Calculated properties

Calculations on Co4GeSi3 [P21] (at 2.5 GPa) with LDA yield a density of states within about 0.4 eV of the Fermi energy of 0.392 states/eV per atom.
With PBEsol, we obtain for Cr3Fe3Ge2 [Amm2] a ρ of 8.378 g/cm^3, a mean nearest-neighbour (NN) spacing of 2.474 Å, a cell length a of 4.139 Å, a lattice parameter b of 5.020 Å, a c lattice constant of 8.944 Å and a ⟨d⟩ from the Ge site to its 12 NNs of 2.556 Å.
In the lab, Ni (Fm-3m) at ambient pressure shows a density of 8.9 g/cm³ (fibre). In the lab, Ni (Im-3m) shows a = 2.82 Å (film, 3.5 nm, grazing-angle XRD). With LDA, we obtain for Ni [Im-3m] (at 2.5 GPa) a cell length a of 2.709 Å, a ρ of 9.803 g/cm^3, a mean nearest-neighbour (NN) spacing of 2.346 Å, a d_min(Ni–first shell) of 2.346 Å, a maximum first-shell bond length around nickel of 2.346 Å and a dilatation ΔV/V of -0.949 %.
Calculations on W4SSe7 [P3m1] (+3.6% uniaxial strain along [1-100], other dimensions held) with HSE06@PBE yield a calculated band gap E_g of 1.03 eV.
With Stillinger-Weber (force field), we obtain for sphalerite (ZnS) (+2% biaxial strain in the (001) plane) a strain energy E_s of 4.011 meV atom⁻¹ and an avg. in-plane stress (+ = tension) of 1.650 GPa.
With PBE, we obtain for NbRu2Co [P4/mmm] a bulk modulus B of 257 GPa.
Calculations on Al3AsSb2 [Imm2] with PBE yield a formation energy per atom of -0.28 eV/atom.
As measured, TiCo2Sn (Fm-3m) has a saturation moment per atom of 0.49 μB (full Heusler). Calculations on Heusler TiCo2Sn [Fm-3m] with PBEsol yield a magnetic moment per atom of 0.50 μB/atom.
In experiments on unstrained Y2O3 (Ia-3), the volume is 14.89 Å³/atom (diffraction). With PET-OMat-S+D3(BJ) (machine-learned potential), we obtain for cubic Y2O3 [Ia-3] (-1% biaxial strain in the (001) plane) a mean atomic volume of 14.7 Å^3/atom.
With PBE, we obtain for PbSc2SnO6 [P4/mmm] a density of states within about 0.2 eV of the Fermi energy of 0.709 states/eV per atom.
With rigid-ion Morse (force field), we obtain for Ca2CuFeO4 [P4/mmm] (remark: doubtful: it relaxed to a cell whose proportions differ from the given one's by over 8%) a C44 of 27.08 GPa.
In experiments on unstrained La2O3 (Ia-3), the volume is 18.62 Å³/atom (diffraction). With PBE, we obtain for hexagonal La2O3 (+2% uniaxial strain along [1-100]) a mean atomic volume of 16.7 Å^3/atom.
With PBE+D3, we obtain for AuIn [Cmmm] a mean atomic volume of 20.9 Å^3/atom.
With PBEsol, we obtain for stannite Cu2CdSiTe4 [I-42m] (at 4 GPa) a dilatation ΔV/V of -5.903 %.
Calculations on Bi2Te3 [R-3m] with PBE+D3(BJ) yield a lowest optical phonon frequency at Γ (imaginary shown as negative) of 42.09 cm⁻¹.
Calculations on GaAl2P3 [Cmc21] (Cmc21 order with 44% unlike pairs) with MACE-MPA-0 (machine-learned potential) yield a ΔE vs. Cm order of 0.474 meV atom⁻¹.
Calculations on NaMnAsO4 [Pnma] with PBEsol+U (remark: not the ground state) yield a magnetic moment per atom of 0.71 μB/atom.
Calculations on Ag2GaAlO4 [Pc] with SevenNet-0 (machine-learned potential) yield a lowest optical phonon frequency at Γ (imaginary shown as negative) of 38.67 cm⁻¹.
Calculations on ZnN2O6 [Pa-3] (-3% biaxial strain in the (110) plane) with PBEsol yield a mean atomic volume of 11.3 Å^3/atom.
With LDA, we obtain for CdAl [R-3m] (remark: doubtful) an average v_F of 14.84 10⁵ m/s.
Calculations on an atomically thin sheet of CrNbSe4 (+2.4% biaxial strain in its plane) with HSE06 (remark: doubtful: the run may have ended in a false, metastable or unconverged electronic or spin state) yield a largest on-site spin moment of 3.043 μB.
Experimentally, TiH2 (I4/mmm) has a formation enthalpy of -144.3 kJ/mol (298.15 K). Calculations on epsilon-TiH2 [I4/mmm] with r2SCAN yield a formation energy per atom of -0.55 eV/atom.
With PBE+D3(BJ), we obtain for BiTaS2Se2 [P3m1] (at 4.5 GPa) a mean atomic volume of 20.4 Å^3/atom.
Calculations on HfZrO4 [Cmmm] (-2% biaxial strain in the (001) plane) with PBEsol (remark: without LO-TO splitting) yield an ω_max(Γ) of 820 cm⁻¹.